Simulation summary

1T-ZrS2 by LDA -> bulk elastic modulus 46 GPa; vs experiment: bulk modulus = 32.7 GPa (powder, synchrotron XRD without pressure medium)
Ca2TiRh3 [R-3m, #166] by PET-OMat-S (machine-learned potential) -> bulk elastic modulus 100 GPa
Zn2WO4 [C2/c, #15] by MACE-MPA-0 (machine-learned potential) -> bulk elastic modulus 66 GPa
RhCu2Al4 [Cmmm, #65] by PET-OMat-S (machine-learned potential) -> bulk elastic modulus 125 GPa
GeTa4C4Sn [I-4, #82] by PET-OMat-S (machine-learned potential) -> bulk elastic modulus 126 GPa
BaCoF6 [R-3m, #166] by PET-OMat-S (machine-learned potential) -> bulk elastic modulus 46 GPa
Mg2ScPd3 [P4/mmm, #123] by PET-OMat-S (machine-learned potential) -> bulk elastic modulus 95 GPa
C6N4 [Pm-3m, #221] by r2SCAN+D3(BJ) -> bulk elastic modulus 393 GPa
Hf5Mn4Fe [P4/mmm] by r2SCAN (remark: doubtful) -> bulk elastic modulus 74 GPa
KTlBr2 [R-3m, #166] by N12 -> bulk elastic modulus 15 GPa
IrSF [P3m1, #156] by r2SCAN+D3(BJ) -> bulk elastic modulus 64 GPa
BaIn6Pb2 [P4/mmm, #123] by PBEsol -> bulk elastic modulus 30 GPa
Mg3Sc4Al [P4/mmm, #123] by r2SCAN -> bulk elastic modulus 58 GPa
Fe3CoPdMn [P3m1] by PBEsol -> bulk elastic modulus 147 GPa
Hf3GeO8 [I-42m] by HSE06 -> bulk elastic modulus 229 GPa
SiS2 [P42/nmc], on the lattice of GeS2 by MACE-MPA-0+D3(BJ) (machine-learned potential) (remark: doubtful: a control may not isolate what it is meant to, or may not be quite as described) -> bulk elastic modulus 18 GPa
Pd4AuNiSn4 [Pm, #6] by r2SCAN -> bulk elastic modulus 122 GPa
Y6Ga3O2 [I4/mmm, #139] by SevenNet-l3i5 (machine-learned potential) -> bulk elastic modulus 75 GPa
C14H26PdO6 [P-1, #2] by rVV10 -> bulk elastic modulus 12 GPa
Y2AlSi [Amm2] by r2SCAN -> bulk elastic modulus 79 GPa
Hf8Mo [I4/mmm, #139], lattice parameters set to Ta8Mo values by SevenNet-l3i5 (machine-learned potential) -> bulk elastic modulus 195 GPa
Mn5Co6Cd [Cmmm] by SevenNet-l3i5 (machine-learned potential) -> bulk elastic modulus 110 GPa
ZnCd3TeSe3 [R3m] by PBEsol -> bulk elastic modulus 52 GPa
TiNi6Ge6 [P6/mmm, #191] by PET-OMat-S (machine-learned potential) -> bulk elastic modulus 143 GPa